Calculated properties

compound & symmetry & case & method & cell volume per atom [A^3/atom] & lab value \\
\hline
InN & F-43m & - & GGA-PBE & 16 & InN (P63mc): volume 15.39 Å³/atom (diffraction) \\
CuPt-ordered InGaP$_{2}$ & R3m & - & PET-OMAD-S (machine-learned potential) & 23 & - \\
cubic boron monoarsenide & - & -2.25% uniaxial deformation along [110] & GGA-PBEsol & 13 & unstrained BAs (F-43m): volume 13.63 Å³/atom (diffraction) \\
YHg & Pm$\bar{3}$m & - & r²SCAN & 26 & volume 24.92 Å³/atom (diffraction) \\